First-principles data

DFT-HSE06 predicts that rhombohedral CsGeBr3 in R3m has a theoretical energy gap of 2.13 eV.
r2SCAN+D3(BJ) gives Ti2VSe6 in R-3, #148 a theoretical energy gap of 0.00 eV.
SOGGA11 gives MgPo in F-43m a theoretical energy gap of 1.95 eV.
SOGGA gives LiIrS2 in R-3m a theoretical energy gap of 0.99 eV.
DFT-HSE06 gives Cs5H3F2 in C2/m, #12 (+2.4% biaxial strain parallel to (001)) a theoretical energy gap of 3.89 eV.
MS2 predicts that YPd2Zn in Fm-3m has a theoretical energy gap of 0.00 eV.
HISS gives A15 Mo3Sn in Pm-3n (-1% biaxial strain in the (001) plane) a theoretical energy gap of 0.00 eV.
LC-ωPBE predicts that CdAg2GeS3Se in Cm, #8 has a theoretical energy gap of 6.41 eV.
HSE12s+SOC gives GaZn2LaGe in Imm2, #44 a theoretical energy gap of 0.00 eV.
DFT-HSE06 predicts that Sr6AsN in C2/m, #12 has a theoretical energy gap of 0.00 eV.
DFT-HSE06 predicts that Ga2In3N5 in R3m, #160 has a theoretical energy gap of 1.03 eV.
TPSS predicts that In2AuPd in P-3m1, #164 (+1.5% biaxial strain parallel to (0001)) has a theoretical energy gap of 0.00 eV.
DD-RSH-CAM gives Zn2MgO3 in I4/mmm, #139 (+2.25% biaxial strain parallel to (001)) a theoretical energy gap of 4.55 eV. In experiments on Zn2MgO3 (alloy, P63mc), the band gap is 3.99 eV (film, optical transmission).
DFT-HSE06 predicts that MoC in Cmcm (at 12 GPa) has a theoretical energy gap of 0.00 eV. Measurements on MoC (NaCl type, Fm-3m) at ambient pressure find a band gap of 0 eV (a metal, no gap).
DFT-r2SCAN predicts that InGeTe2 in R-3m, #166 (uniaxial strain ∥ [1-100]: -1%) has a theoretical energy gap of 0.00 eV.
DFT-HSE06 gives AuPdAgMg in Pmmm, #47 a theoretical energy gap of 0.00 eV.
DFT-HSE06 gives Ba4SnP in P4/mmm a theoretical energy gap of 0.00 eV.
evGW0@r2SCAN gives CaKRbH4 in I4mm, #107 a theoretical energy gap of 6.71 eV.
DFT-HSE06 gives AlB2As3 in Imm2, #44 a theoretical energy gap of 1.15 eV.
DFT (LDA) predicts that Pt2CsFr3H4 in Amm2, #38 (+3% biaxial strain parallel to (100)) has a theoretical energy gap of 1.25 eV.
rVV10 gives HgI2Br in P1, #1 a theoretical energy gap of 1.45 eV.
DFT-PBEsol predicts that SnIn2BeAs2P2 in C2, #5 (under 3 GPa) has a theoretical energy gap of 0.63 eV.
DFT-HSE06 gives Sn3RhIr2Mn3Ti3 in Imm2, #44 a theoretical energy gap of 1.02 eV.
DD-r2SCANH predicts that delafossite CuYO2 in R-3m, #166 has a theoretical energy gap of 4.57 eV. In the lab, CuYO2 (phase not stated) shows an optical gap of 3.5 eV.
DFT-PBEsol predicts that ScGe2GaSeS4 in Cm, #8 has a theoretical energy gap of 0.00 eV.
GW (G0W0@HSE06) gives LaAuOS in P4/nmm a theoretical energy gap of 1.46 eV.
DFT-HSE06 gives Si6CGe5 in C2, #5 a theoretical energy gap of 0.69 eV.
r2SCAN+D3(BJ) gives AlB2N3 in P-4m2, #115 (+1% biaxial strain parallel to (001)) a theoretical energy gap of 2.91 eV.
GW (G0W0@r2SCAN) gives MgLi2H4 in I4/mmm, #139 a theoretical energy gap of 4.72 eV.
DFT-HSE06 predicts that CdSr2O3 in Imm2, #44 (+1.6% biaxial strain parallel to (001)) has a theoretical energy gap of 2.73 eV.
WC predicts that AuNi3Fe2 in P4/mmm, #123 has a theoretical energy gap of 0.00 eV.
HSE03 predicts that GaGeSb in R-3m, #166 has a theoretical energy gap of 0.00 eV.